RhSbS (P213) by DFT-r2SCAN => shear modulus G 81 GPa, Young's modulus 201 GPa
TaNiB (Pnma) by DFT-r2SCAN => shear modulus G 187 GPa, Young's modulus 461 GPa
RbKBe2V2O8 (P-3m1) by r2SCAN+rVV10 => shear modulus G 23 GPa, Young's modulus 59 GPa
actinium oxyiodide (AcOI) (P4/nmm) by r2SCAN+rVV10 => shear modulus G 23 GPa, Young's modulus 54 GPa
OsNb4N3H2 (P-6m2) by DFT-r2SCAN => shear modulus G 204 GPa, Young's modulus 503 GPa
Tl4Pb3Te2Se3 (R-3m) by r2SCAN+rVV10 => shear modulus G 14 GPa, Young's modulus 37 GPa
NaCl-type ruthenium monohydride by DFT-PBE => shear modulus G 166 GPa, Young's modulus 414 GPa
scheelite-type yttrium orthovanadate by DFT-r2SCAN => shear modulus G 64 GPa, Young's modulus 169 GPa [expt.: YVO4 (I41/amd): Young's modulus 133 GPa]
AgHgI3 (Cc) by r2SCAN+rVV10 => shear modulus G 5 GPa, Young's modulus 14 GPa
ScReC2 (P63/mmc) by DFT-PBE => shear modulus G 184 GPa, Young's modulus 452 GPa
Lu3SnC (Pm-3m) by DFT-r2SCAN => shear modulus G 77 GPa, Young's modulus 184 GPa
ZrTi4N5 (R-3m) by DFT-PBE => shear modulus G 169 GPa, Young's modulus 420 GPa
Li2SiN2 (I-42d) by DFT-r2SCAN => shear modulus G 93.6 GPa, Young's modulus 221 GPa
Tl2Ti(BO3)2 (R-3m) by r2SCAN+rVV10 => shear modulus G 31.7 GPa, Young's modulus 82.4 GPa
K2Ba4W2O11 (P1) by DFT-r2SCAN => shear modulus G 24.5 GPa, Young's modulus 64.8 GPa
K2Tl8Se5 (P1) by r2SCAN+rVV10 => shear modulus G 11 GPa, Young's modulus 29 GPa
AuVS2 (R-3m) by DFT-r2SCAN => shear modulus G 31 GPa, Young's modulus 81 GPa
YbZrOs4 (P-3m1) by DFT-r2SCAN => shear modulus G 64 GPa, Young's modulus 178 GPa
Sc2ZnSi2 (P4/mbm) by DFT-r2SCAN => shear modulus G 73 GPa, Young's modulus 177 GPa
chromium disilicide (CrSi2) (Fddd) by DFT-r2SCAN => shear modulus G 155.9 GPa, Young's modulus 377 GPa [expt.: CrSi2 (P6222): shear modulus 153.3 GPa (single crystal), Young's modulus 354.6 GPa]
Pt2HfIn (P63/mmc) by DFT-r2SCAN => shear modulus G 49.2 GPa, Young's modulus 135 GPa
A15 niobium-tin by DFT-r2SCAN => shear modulus G 31 GPa, Young's modulus 88 GPa [expt.: Young's modulus 130 GPa (A15, polycrystal, 300 K, reacted layer, about 1-2 at.% Cu, slightly Sn-poor, vibrating reed)]
SrCaRu4As4 (C2/m) by DFT-r2SCAN => shear modulus G 49 GPa, Young's modulus 122 GPa
Th3Ge2 (P4/mbm) by DFT-r2SCAN => shear modulus G 46 GPa, Young's modulus 118 GPa